Simulation summary

SevenNet-l3i5 (machine-learned potential) gives Mn2Pt5Co [P3m1] an elastic stiffness coefficient c44 of 29.11 GPa, an isotropic Poisson ratio (VRH) of 0.376, a speed of sound (longitudinal, polycrystalline) of 3.039 km/s, a speed of sound (shear waves, polycrystal) of 1.356 km/s and a θD from the mean sound velocity of 188.1 K.
r²SCAN predicts that Ba1 N1 O2 Ta1 [No. 74] has a direction-averaged hole mass mh (harmonic mean) of 0.334 m₀.
HSE12s+SOC gives Ge1 La6 S2 Te3 [No. 12] a calculated VBM–CBM gap of 0.00 eV.
r²SCAN predicts that Be2 F8 Na2 Sr1 [No. 166] (shear strain of +2.4% between the [11-20] and [1-100] directions) has a CBM effective mass of 0.57 m₀.
HSE06+D3(BJ) gives VSn3Se8 [P-3m1] a maximum local spin moment of 1.853 μB.
SevenNet-0 (machine-learned potential) predicts that Cu1 Ir1 Ti1 W1 [No. 6] (remark: doubtful: it relaxed to a cell whose proportions differ from the given one's by over 8%) has a modulus of rigidity (Hill average) of 48.89 GPa, a Young's modulus (Voigt–Reuss–Hill average) of 137.6 GPa, an isotropic Poisson ratio (VRH) of 0.407, a speed of sound (longitudinal, polycrystalline) of 4.695 km/s, a speed of sound (shear waves, polycrystal) of 1.857 km/s and a θD from the mean sound velocity of 258.2 K.
HSE06+D3 predicts that sulfurous dichloride [No. 14] has an average volume per atom of 26.2 Å³ per atom.
GW (G0W0 from r2SCAN) predicts that ordered PbSe₀.₅Te₀.₅ [No. 74] has a calculated VBM–CBM gap of 0.57 eV. When PbSe0.5Te0.5 (alloy, Fm-3m) is measured, the band gap is 0.3 eV (300 K, optical gap).
r2SCAN+D3(BJ) predicts that C₆H₁₆Cu₂N₂O₁₂ [No. 2] (under 0.5 GPa) has a length of lattice vector b of 7.201 Å, a ρ_calc of 2.202 g/cm³, a mean distance to the closest neighbouring atom of 1.137 Å, a d_min(O–first shell) of 0.975 Å, a longest O–X distance (X = first-shell neighbor) of 1.282 Å and a ΔV/V of -3.047 %.
PBEsol gives Co2 Ni1 Pd1 Pt2 [No. 99] (ε_biax = -1.5% in the (001) plane) an average volume per atom of 12.6 Å³ per atom.
PBEsol predicts that YNbSe4 [I41/a] has an average volume per atom of 25.3 Å³ per atom.
r2SCAN+rVV10 gives C1 Ge1 Pb2 [No. 160] (+1.5% strain along the [0001] axis, no transverse cell relaxation) a N(E) within ~0.2 eV of EF of 0.241 states/eV per atom and a Fermi-surface average of vF of 5.791 10⁵ m/s.